Computed values

* Ca12Al14O33 (dodecacalcium hepta-aluminate) (I-4): PBE+D3 (remark: without LO-TO splitting) highest-frequency Γ mode without LO–TO splitting 909 1/cm
* ilmenite-type cobalt metatitanate: PBE0 (remark: without LO-TO splitting) highest-frequency Γ mode without LO–TO splitting 715 1/cm; vs observed: highest zone-centre phonon 695 cm⁻¹ (powder, Raman spectroscopy)
* beta-triniobium octabromide: vdW-DF-cx (remark: without LO-TO splitting) highest-frequency Γ mode without LO–TO splitting 308 1/cm; vs observed: highest zone-centre phonon 310 cm⁻¹ (300 K, polarized Raman scattering)
* BaMnO3 (barium manganese trioxide) (P63mc): rVV10 (remark: without LO-TO splitting) highest-frequency Γ mode without LO–TO splitting 636 1/cm; vs observed: highest zone-centre phonon 663 cm⁻¹ (polycrystal, 300 K, infrared reflectivity)